According to DFT-r2SCAN, SiO2 in P6222 (-2.4% biaxial strain in the (0001) plane) has a calculated direct gap Eg,dir of 6.295 eV. Experimentally, unstrained SiO2 (P42/mnm) has an optical gap of 8.75 eV (single crystal, 290 K, optical absorption threshold).

According to MEAM (force field), Fe2MnNi3 in P4/mmm (+0.5% biaxial strain parallel to (001)) has a strain energy of 0.551 meV per atom and a mean in-plane stress (negative in compression) of 1.510 GPa.

At the GW (G₀W₀@PBE) level, Al2AsP in R3m (+3% biaxial strain parallel to (0001)) shows a calculated band gap Eg of 1.96 eV.

According to DFT-PBEsol, cubic perovskite O3PbZr has a CBM effective mass of 0.27 m0.

At the DFT-PBE level, Fe9GePt2 in Cmmm (-0.5% uniaxial deformation along [100]) shows a net magnetic moment μ of 1.92 μB per atom.

According to DFT (LDA), AsCrNi in P-62m (uniaxial ε_[11-20] = +1.5%, ε⊥ = 0) has a mean nearest-neighbour distance of 2.321 Å, a distance from chromium to the closest atom in its first coordination shell of 2.435 Å and a distance from chromium to the furthest atom in its first coordination sphere of 3.103 Å.

At the DFT-r2SCAN level, AuMn in Pm-3m (using the MnZn cell parameters) shows a near-Fermi-level density of states (DOS, window half-width ≈ 0.2 eV) of 0.424 states/eV per atom, a Fermi velocity averaged over the Fermi surface of 8.553 10⁵ m/s, a spin polarisation in the vicinity of the Fermi level of -40.17 % and a maximum spin magnetic moment on a single atom of 4.004 μB. When unstrained AuMn (distorted CsCl type, P4/mmm) is measured, the ordered moment is 3.5 μB (for Mn).

At the rev-vdW-DF2 level, GeSb2SeTe3 in R3m shows a cell parameter a of 4.224 Å, a c lattice constant of 40.43 Å, a mass density of 6.203 g cm⁻³, a mean nearest-neighbour distance of 2.936 Å, a distance from selenium to the closest atom in its first coordination shell of 2.870 Å and a distance from selenium to the furthest atom in its first coordination sphere of 3.129 Å.